Calculated properties

Formula  Space group  Theory  Remark  Formation energy [eV per atom]  experiment
SnGa<sub>3</sub>Ca<sub>3</sub>Ge<sub>2</sub>H<sub>3</sub>  R3, #146  PET-OMAD-S (machine-learned potential)  -  -0.46  -
smithsonite (zinc carbonate)  -  DFT (PBEsol)  -  -1.50  formation enthalpy -813 kJ/mol, or -1.69 eV/atom (298 K)
NaGe2  P-3m1  DFT (PBEsol)  -  -0.03  -
InTi<sub>2</sub>Ge  P6<sub>3</sub>/mmc, #194  PW91  doubtful: it includes the strain energy of another functional's geometry  -0.19  -
Mo<sub>2</sub>TaCN<sub>2</sub>  P3m1, #156  PET-MAD-S 1.6 (machine-learned potential)  -  -0.59  -
Mo<sub>2</sub>Ti  I4/mmm, #139  DFT (PBEsol)  -  -0.17  -
CsCl-type rhodium aluminide  -  revPBE  -  -1.09  formation enthalpy -212.7 kJ/mol (powder, direct synthesis calorimetry)
HfV<sub>3</sub>CN<sub>3</sub>  P4mm, #99  DFT (PBEsol)  -  -1.10  -
TaTiC  R3m, #160  r2SCAN meta-GGA  -  -0.69  -
SnInSc<sub>6</sub>C<sub>2</sub>  Fm-3m, #225  DFT-LDA  -  -0.84  -
zincblende cadmium sulphide  -  r2SCAN meta-GGA  -  -0.79  formation enthalpy -147.6 kJ/mol (powder, 298 K, oxide melt drop solution calorimetry)
ordered Cd<sub>0.5</sub>Hg<sub>0.5</sub>S  P3m1, #156  DFT-LDA  -  -0.48  -
CuIr  P4/mmm, #123  MACE-MPA-0 (machine-learned potential)  -  0.26  -
SbGa<sub>3</sub>P<sub>4</sub>  I-42m, #121  PET-OMat-S (machine-learned potential)  -  -0.11  -
CdAs<sub>2</sub>O<sub>6</sub> (cadmium metaarsenate)  P-31m, #162  DFT (PBEsol)  -  -1.36  -
anatase titania  -  WC  -  -3.30  formation enthalpy -912.5 kJ/mol (anatase, 298 K)